BaMnWO6 (P312) by DSH -> calculated band gap 4.2 eV
PtNiGeSi (P4mm) by HSE06 hybrid DFT -> calculated band gap 0.0 eV
CsKMoBr₆ (F-43m) by PBEsol+SOC -> calculated band gap 0.0 eV
ordered Ba₀.₂₅Ca₀.₇₅Se (I4/mmm) by r2SCAN meta-GGA -> calculated band gap 2.4 eV
Co₂NiAl (Fm-3m), uniaxial [111] strain of +0.8% by GGA-PBEsol -> calculated band gap 0.0 eV
Ag₂HgGeS₂Te₂ (C2) by GGA-PBEsol -> calculated band gap 0.0 eV
Y₄Ir₇Pb₆ (Im-3m) by OFR2 -> calculated band gap 0.0 eV
Ir₃Pd₅ (C2/c) by vdW-DF2 -> calculated band gap 0.0 eV
Hg₄Zn₄SeSTe₆ (P1) by GGA-PBEsol -> calculated band gap 0.0 eV
Cu₆Sn₂BiSb (P-6m2) by DFT-LDA -> calculated band gap 0.0 eV
antiferroelectric PbZrO₃ by HSE06 hybrid DFT -> calculated band gap 3.9 eV
Ta₈GaP₃ (P422) by HSE06 hybrid DFT -> calculated band gap 0.0 eV
K2GeBr6 (I4/m) by TPSSh -> calculated band gap 1.8 eV
Ni₃Pd (I4/mmm) by HSE06 hybrid DFT -> calculated band gap 0.0 eV
In5GaSb5As (P3m1) by HSE06 hybrid DFT -> calculated band gap 0.0 eV
Hf₂TiS₆ (C2/m) by DFT-LDA -> calculated band gap 0.4 eV
A7 P (R-3m), -3% biaxial strain in (0001), no Poisson relaxation by DFT-LDA -> calculated band gap 0.0 eV [observed: unstrained P (orthorhombic layered black phosphorus, Cmce): band gap = 0.3 eV (electrical measurements)]
SnBiSbTe₄ (P2₁/m), lattice parameters set to GeBiSbTe₄ values by r²SCANh -> calculated band gap 0.7 eV
ZrTiSe₂S₂ (P2/m), under biaxial strain of +1.5% in the (100) plane by HSE06+D3 -> calculated band gap 0.9 eV
PtSe₂ (R-3m) by rev-vdW-DF2 -> calculated band gap 0.0 eV [observed: PtSe2 (1T, P-3m1): band gap = 0.62 eV (film, bilayer, scanning tunneling spectroscopy)]
TiNiPb (F-43m), lattice parameters set to TiPtPb values by DFT-LDA -> calculated band gap 0.4 eV
Pt₂Al (I4/mmm) by DFT-LDA -> calculated band gap 0.0 eV
TaS₂ (R-3m), -3% strain along [11-20], no Poisson relaxation by DFT-LDA -> calculated band gap 0.0 eV
U2TlSe6 (Immm), +3.6% biaxial strain in the (001) plane by GGA-PBEsol -> calculated band gap 0.0 eV
ZrMo2S8 (P-3m1) by HSE06+D3(BJ) -> calculated band gap 1.1 eV
Ti₃NbSi₂ (Fmm2), lattice parameters set to ZrTi₃Si₂ values by r2SCAN meta-GGA -> calculated band gap 0.0 eV
K₂BaTa₂O₇ (I4/mmm) by DFT-LDA -> calculated band gap 2.1 eV
stibnite Sb₂S₃, shear strain of +2.25% between the [001] and [010] directions by r²SCAN+rVV10 -> calculated band gap 1.5 eV [observed: unstrained Sb2S3 (Pnma): band gap = 1.78 eV (direct)]
ZrSn₂O₆ (P-31m) by HSE06 hybrid DFT -> calculated band gap 5.0 eV
Co₂CuIn₄ (C2/m) by HSE12s -> calculated band gap 0.0 eV
TiWMn₄ (P-3m1) by MVS -> calculated band gap 0.0 eV
V₇Si (I4/mmm) by GGA-PBEsol -> calculated band gap 0.0 eV